Computed values

## ordered Sb$_{2}$Se$_{2.5}$S$_{0.5}$ (Pmn2$_{1}$)
PBE+D3(BJ) results
V/N: 26 Å³ per atom

## Sn4As3 (R-3m)
GGA-PBE results
V/N: 26 Å³ per atom
observed: volume = 24.76 Å³/atom (diffraction)

## ZrGaH$_{3}$ (Cmcm)
GGA-PBEsol results
V/N: 10 Å³ per atom

## SrCaHfRuO$_{6}$ (I-4)
MACE-MPA-0 (machine-learned potential) results
V/N: 13 Å³ per atom